First-principles data

K2SrH2Cl2 (P4/mmm) (at 4 GPa) was studied in PBE+D3(BJ), where its unit-cell parameter a equals 4.353 Å, its cell length c equals 8.742 Å, its mass density equals 2.393 g/cm³, its mean nearest-neighbor separation equals 2.620 Å and its mean bond length between the Cl site and its 10 nearest neighbours equals 3.258 Å.
Within r2SCAN meta-GGA, Pb2SSe (P4/nmm) (-1.6% uniaxial strain along [001]) is found to have a unit-cell parameter a of 4.304 Å, a cell length c of 11.98 Å, a mass density of 7.859 g/cm³, a mean nearest-neighbor separation of 2.959 Å, a minimum distance from Pb to its nearest neighbors of 2.920 Å and a longest Pb–neighbour distance in the first coordination sphere of 3.068 Å.
Within rev-vdW-DF2, TaMoS$_2$Te$_2$ (#187) (+0.8% uniaxial deformation along [0001]) is found to have a unit-cell parameter a of 3.316 Å, a cell length c of 13.66 Å, a mass density of 7.609 g/cm³, a mean nearest-neighbor separation of 2.629 Å, a minimum distance from Te to its nearest neighbors of 2.812 Å and a longest Te–neighbour distance in the first coordination sphere of 2.812 Å.
Within rev-vdW-DF2, MgSnSSe (#187) (at p = 6 GPa) is found to have a unit-cell parameter a of 3.891 Å, a cell length c of 15.72 Å, a mass density of 4.094 g/cm³, a mean nearest-neighbor separation of 2.486 Å, a minimum distance from Mg to its nearest neighbors of 2.287 Å and a longest Mg–neighbour distance in the first coordination sphere of 2.287 Å.
Within DFT (PBE), Y$_3$GaSb$_4$ (#156) (at p = 8 GPa) is found to have a unit-cell parameter a of 4.877 Å, a cell length c of 11.96 Å, a mass density of 5.550 g/cm³, a mean nearest-neighbor separation of 2.826 Å and a d$_{avg}$ (Sb site to first-shell neighbours) of 2.891 Å.
Within r2SCAN meta-GGA, Sr$_3$Sn$_2$O$_7$ (#63) is found to have a unit-cell parameter a of 20.59 Å, a b lattice parameter of 5.808 Å, a cell length c of 5.731 Å, a mass density of 5.935 g/cm³ and a mean nearest-neighbor separation of 2.157 Å. In the lab, it shows a = 20.688, b = 5.736, c = 5.71 Å (diffraction, on the paper's own axes).
Ga4SeS3 (P3m1) was studied in PBE+D3(BJ), where its unit-cell parameter a equals 3.633 Å, its cell length c equals 15.54 Å, its mass density equals 4.244 g/cm³ and its mean nearest-neighbor separation equals 2.375 Å.
Sb$_2$S$_3$ (#12) (-3% uniaxial deformation along [100]) was studied in PBE+D3(BJ), where its unit-cell parameter a equals 13.59 Å, its b lattice parameter equals 3.813 Å, its cell length c equals 9.187 Å, its mass density equals 4.772 g/cm³, its mean nearest-neighbor separation equals 2.510 Å and its minimum distance from S to its nearest neighbors equals 2.483 Å. Experimentally, unstrained Sb2S3 (stibnite, Pnma) has a density of 4.63 g/cm³ (specific gravity of mineral).